Compound, Symmetry, Theory, Remark, Empirically predicted hardness HV [GPa], Longitudinal wave velocity of the polycrystalline aggregate [km s⁻¹], "Speed of sound (shear waves, polycrystal) [km s⁻¹]", Debye temperature from elastic constants [K], measured
zinc-blende InSb, F-43m, PBE, doubtful, 2.809, 3.381, 1.860, 186.0, "Knoop hardness = 2.2 GPa, longitudinal speed of sound = 3.8 km/s, transverse speed of sound = 1.91 km/s (293 K), Debye temperature = 208 K (from elastic constants)"